{"compound": "(110) SnSSe surface", "space_group": "I4_1md, tetragonal", "system": "film thickness 10.6 Å", "method": "PBEsol", "conduction band minimum below the vacuum level [eV]": 5.28}
{"compound": "SnBiSbTe4", "space_group": "R3m, rhombohedral", "system": "two-dimensional structure, 1L", "method": "LDA", "remark": "doubtful", "conduction band minimum below the vacuum level [eV]": 4.51}
{"compound": "monoclinic InSe", "space_group": "C2/m, monoclinic", "system": "two-dimensional structure, 2 ML", "method": "PBE+D3(BJ)", "conduction band minimum below the vacuum level [eV]": 3.99, "measured": "InSe (layered, R3m): electron affinity 4.45 eV (few layers)"}
{"compound": "(100) Sc4AlN5 surface", "space_group": "C2/m, monoclinic", "system": "film thickness 18.0 Å", "method": "r²SCAN", "conduction band minimum below the vacuum level [eV]": 2.95}
{"compound": "WMoS4", "space_group": "Pmma, orthorhombic", "system": "two-dimensional structure, 2 ML", "method": "rev-vdW-DF2", "conduction band minimum below the vacuum level [eV]": 4.39}
{"compound": "Ge3Sb6Se2STe9", "system": "two-dimensional structure", "method": "PBEsol", "remark": "doubtful", "conduction band minimum below the vacuum level [eV]": 4.76}
{"compound": "W2S3Se", "system": "two-dimensional structure", "method": "PBEsol", "remark": "doubtful", "conduction band minimum below the vacuum level [eV]": 3.51}
{"compound": "(110) AgInTe2 surface", "space_group": "I-42d, tetragonal", "system": "film thickness 9.1 Å", "method": "PBE", "conduction band minimum below the vacuum level [eV]": 4.18}
{"compound": "CdS", "system": "film with its surfaces parallel to the (110) planes, with a thickness of about 10 Å", "method": "HSE06@PBE", "conduction band minimum below the vacuum level [eV]": 4.11}
{"compound": "(001) NaO3Cl surface", "space_group": "P2_1/m, monoclinic", "system": "film thickness 18.7 Å", "method": "PBE", "conduction band minimum below the vacuum level [eV]": 1.67}
{"compound": "TiS3", "space_group": "P21/m", "system": "sheet, 1 layer", "method": "PBE+D3(BJ)", "conduction band minimum below the vacuum level [eV]": 5.09}
{"compound": "(100) Na4MgTe2Cl2 surface", "space_group": "I4/mmm, tetragonal", "system": "film thickness 5.9 Å", "method": "r²SCAN", "conduction band minimum below the vacuum level [eV]": 2.22}
{"compound": "(110) chalcopyrite CuGaS2 surface", "system": "film thickness 3.8 Å", "method": "PBEsol", "conduction band minimum below the vacuum level [eV]": 3.55}
{"compound": "(100) matlockite-type BaHCl surface", "system": "film thickness 10.9 Å", "method": "revTPSS", "conduction band minimum below the vacuum level [eV]": 1.01}
{"compound": "(11-20) Al2NP surface", "space_group": "P3m1, trigonal", "system": "film thickness 8.6 Å", "method": "rSCAN", "conduction band minimum below the vacuum level [eV]": 3.76}
{"compound": "(010) CaZnF4 surface", "space_group": "Cmmm, orthorhombic", "system": "film thickness 3.5 Å", "method": "PBE0@PBE", "conduction band minimum below the vacuum level [eV]": 2.21}
{"compound": "(0001) alpha-quartz GeO2 surface", "space_group": "P3_221, trigonal", "system": "film thickness 5.8 Å", "method": "PBEsol", "conduction band minimum below the vacuum level [eV]": 6.35}
{"compound": "YSc4N5", "space_group": "C2/m", "system": "(100) surface, 14.1 Å film", "method": "PBE", "conduction band minimum below the vacuum level [eV]": 3.50}
{"compound": "HfO2", "space_group": "P42/nmc", "system": "(100) surface, 7.2 Å film", "method": "WC", "conduction band minimum below the vacuum level [eV]": 2.17, "measured": "HfO2 (phase not stated): electron affinity 2.7 eV"}
{"compound": "3R-WS2", "system": "two-dimensional structure, 2 ML", "method": "vdW-DF-cx", "remark": "doubtful", "conduction band minimum below the vacuum level [eV]": 3.97}
{"compound": "(11-20) h-BN-type MgO surface", "system": "film thickness 8.7 Å", "method": "PBEsol", "conduction band minimum below the vacuum level [eV]": 2.26, "measured": "MgO (Fm-3m): electron affinity 1 eV"}
{"compound": "(11-20) AlBSb2 surface", "space_group": "R3m, rhombohedral", "system": "film thickness 8.0 Å", "method": "PBEsol", "conduction band minimum below the vacuum level [eV]": 4.44}
{"compound": "(11-20) ScCdInO4 surface", "space_group": "R3m, rhombohedral", "system": "film thickness 5.1 Å", "method": "r²SCAN", "conduction band minimum below the vacuum level [eV]": 3.73}
{"compound": "(101) tetragonal InTe surface", "system": "film thickness 8.3 Å", "method": "PBE", "conduction band minimum below the vacuum level [eV]": 3.93}